With DFT-r2SCAN, we obtain for Ni<sub>2</sub>S<sub>2</sub>Tl (101) in I4/mmm (film thickness 7.1 Å) a mean distance to the closest neighbouring atom of 2.301 Å, a slab thickness between the outermost nuclei of 6.269 Å and a shortest nearest-neighbor distance of 2.093 Å.
With PET-MAD-S 1.6 (machine-learned potential), we obtain for MoTi (100) in Cmmm (film thickness 4.7 Å) a γ<sub>surf</sub> of 2.69 J m-2.
Calculations on a neutral W interstitial in WMoSe4 in P-3m1 (36-atom cell) with rev-vdW-DF2 (remark: doubtful) yield a total spin moment m<sub>s</sub> of the cell of 0.315 μB and a highest spin magnetic moment among all atomic sites of 0.042 μB.
With MACE-MPA-0 (machine-learned potential), we obtain for C<sub>2</sub>Mn<sub>7</sub>V in P4/mmm an enthalpy of formation of -0.06 eV per atom.
Calculations on Ta2NbC3 in C2/m with r2SCAN+SOC yield a density of states within about 0.4 eV of the Fermi energy of 0.314 states/eV per atom.
Calculations on cubic Si<sub>2</sub>Sr (001) (film thickness 9.7 Å) with DFT-PBE (remark: doubtful: it includes the strain energy of another functional's geometry) yield a γ<sub>surf</sub> of 0.87 J m-2.
With DFT-HSE06, we obtain for rutile O<sub>2</sub>Sn (100) in P4<sub>2</sub>/mnm (film thickness 12.1 Å) an electron affinity of 6.42 eV. Experimentally, O2Sn (P42/mnm) has an electron affinity of 4.3 eV.
With DFT-r2SCAN, we obtain for spinel Cr<sub>2</sub>MgO<sub>4</sub> (remark: not the ground state; doubtful: it includes the strain energy of another functional's geometry) an enthalpy of formation of -2.64 eV per atom. Experiment gives Cr2MgO4 (Fd-3m) a formation enthalpy of -418.54 kcal/mol, or -2.5928 eV/atom (298 K).
Calculations on ordered Hf<sub>0.5</sub>Ti<sub>0.5</sub>O<sub>2</sub> (001) in P2/c (film thickness 10.1 Å) with DFT-HSE06 yield an ionization potential of 6.99 eV.
Calculations on neutral antisite boron on the arsenic sublattice in icosahedral boron arsenide (AsB<sub>6</sub>) (supercell of 28 atoms) with PBE+D3(BJ) yield a calculated maximum bandgap in the neighbourhood of the Fermi energy of 2.638 eV and a calculated ε(lowest unoccupied) − ε(highest occupied) of 0.000 eV. Experiment gives undoped AsB6 (R-3m) a band gap of 3.47 eV (0 K, photoluminescence at 8-294 K).
Calculations on Al<sub>2</sub>As<sub>3</sub>Ga<sub>2</sub>P in R3m with DFT-PBEsol yield a calculated minimum direct band gap of 1.170 eV.
Calculations on ordered Mg<sub>0.5</sub>Zn<sub>0.5</sub>O in P4/mmm with TPSS yield a calculated electronic band gap of 1.69 eV. When Mg0.5Zn0.5O (alloy) is measured, the band gap is 4.5 eV (film, metastable solid solution).
With DFT-PBE, we obtain for a chlorine-for-sulfur substitution (site 1 of 3) in a sheet of MoNbS<sub>3</sub>Se (dopant: Cl, 5.56%) (remark: doubtful) a vacuum work function of 5.83 eV.
Calculations on Ge<sub>2</sub>Si<sub>2</sub>TiW (110) in F222 (film thickness 8.2 Å) with DFT-PBEsol yield a density of states within about 0.2 eV of the Fermi energy of 0.585 states/eV per atom.
With PBE+D3(BJ), we obtain for Al<sub>2</sub>As<sub>5</sub>Ga<sub>2</sub>In (010) in Cm (film thickness 8.2 Å) a calculated electronic band gap of 1.16 eV.
With DFT-PBEsol, we obtain for a niobium-for-hafnium substitution (site 3 of 3) in Al<sub>2</sub>C<sub>3</sub>Hf<sub>5</sub> in R-3m (dopant: Nb, 6.67%) a density of states within about 0.4 eV of the Fermi energy of 0.292 states/eV per atom.